Calculated properties

[CHGNet 0.3.0+D3(BJ) (machine-learned potential)] Pb3Zr2TiO9 (Cm), +1.5% uniaxial strain along [001]: mean atomic volume = 14.2 Å3/atom
[r²SCAN] CsH₂PO₄ (P2₁), -2.4% (001) biaxial strain: calculated minimum direct band gap = 6.220 eV
[GGA-PBE] 2H-AgNiO₂ (P6₃/mmc), lattice fixed to that of AuNiO₂: calculated E_gap = 0.00 eV
[PET-OMat-S (machine-learned potential)] ZrC (Fm3̄m), lattice fixed to that of NbC: K0 = 367 GPa; vs expt.: unstrained ZrC (rock salt, Fm-3m): bulk modulus 223.1 GPa (single crystal, from stiffness constants)
[GGA-PBE] TiO2(B) (C2/m), +1.2% uniaxial strain along [001]: electron effective mass = 1.94 mₑ; vs expt.: unstrained TiO2 (anatase, I41/amd): electron mass 1 m_e (single crystal)
[GFN1-xTB (tight binding)] MoSSe (P-6m2), -0.75% biaxial strain in the (0001) plane (remark: doubtful: it relaxed to a cell whose proportions differ from the given one's by over 8%): calculated E_gap = 0.62 eV; vs expt.: MoSSe (P3m1): optical gap 1.78 eV (film, 1 layer, 0 K, photoluminescence of the neutral exciton)
[DFT-LDA] WS₂ (P6₃/mmc): softest optical mode frequency at q = 0 (negative if unstable) = 34.82 1/cm
[GGA-PBEsol] Cd₃SeTe₂ (Imm2): mean atomic volume = 32.1 Å3/atom
[PBE+D3(BJ)] ilmenite-type MgSnO₃: calculated minimum direct band gap = 2.492 eV
[GGA-PBE] SnSi₇C₈ (R3m), -0.5% uniaxial strain parallel to [0001]: lattice parameter a = 3.160 Å, c-axis lattice parameter = 61.85 Å, theoretical density = 3.831 g/cm^3, average distance from each atom to its closest neighbor = 1.895 Å, shortest Si nearest-neighbour distance = 1.842 Å, maximum first-shell bond length around silicon = 1.926 Å
[SCAN] AgCuCoSn (F4̄3m), pressurized to 10 GPa (remark: doubtful): magnetic moment per atom = 0.40 Bohr magnetons per atom
[DFT-LDA] RuNiGa2 (P4/mmm), +4.5% shear strain between [100] and [001]: N(EF) = 0.350 states/eV per atom, average electron speed at the Fermi level = 5.453 10⁵ m/s, ΔE vs. the undeformed cell = 7.307 meV per atom, shear stress = 4.174 GPa
[PBE0@PBE] SnCdO₂ (P4mm), lattice fixed to that of SnZnO₂: calculated E_gap = 1.66 eV
[SevenNet-l3i5 (machine-learned potential)] NdNi3C (Pm-3m): K0 = 135 GPa
[TASK] rock-salt MgS: electron effective mass = 0.40 mₑ
[Tersoff (force field)] SiGe (Cc), -3% (010) biaxial strain: ΔE vs. the undeformed cell = 24.10 meV per atom, mean in-plane normal stress in the tension-positive convention = -6.284 GPa
[revTPSS] TaNb₂B₂ (P4/mbm): N(E) within ~0.2 eV of EF = 0.270 states/eV per atom
[GGA-PBE] In₂AlP₂As (P3m1): lattice parameter a = 4.153 Å, c-axis lattice parameter = 10.21 Å, theoretical density = 4.284 g/cm^3, average distance from each atom to its closest neighbor = 2.499 Å
[GGA-PBEsol] FeNi₂ (I4/mmm): N(E) within ~0.2 eV of EF = 0.836 states/eV per atom, average electron speed at the Fermi level = 3.599 10⁵ m/s, spin polarisation in the vicinity of the Fermi level = -49.38 %, largest atomic spin magnetic moment = 2.533 μ_B
[MACE-MPA-0 (machine-learned potential)] Hf₂Mo₂CN (Cmmm), +2% (010) biaxial strain: ΔE vs. the undeformed cell = 14.10 meV per atom, mean in-plane normal stress in the tension-positive convention = 7.722 GPa
[GGA-PBE] CuCo₂P₂I₂ (F4̄3m): E_f = -0.03 eV/atom
[SevenNet-l3i5 (machine-learned potential)] wurtzite CuCl (P6₃mc), +0.5% (0001) biaxial strain: softest optical mode frequency at q = 0 (negative if unstable) = 31.44 1/cm
[r²SCAN] AlBN₂ (P3m1), -4.5% (0001) biaxial strain: ΔE vs. the undeformed cell = 69.27 meV per atom, mean in-plane normal stress in the tension-positive convention = -31.87 GPa
[GGA-PBE] CrMnO4 (Cmmm), +0.8% uniaxial strain along [001]: lattice parameter a = 6.269 Å, lattice parameter b = 6.275 Å, c-axis lattice parameter = 2.913 Å, theoretical density = 4.953 g/cm^3, average distance from each atom to its closest neighbor = 1.903 Å, shortest O nearest-neighbour distance = 1.902 Å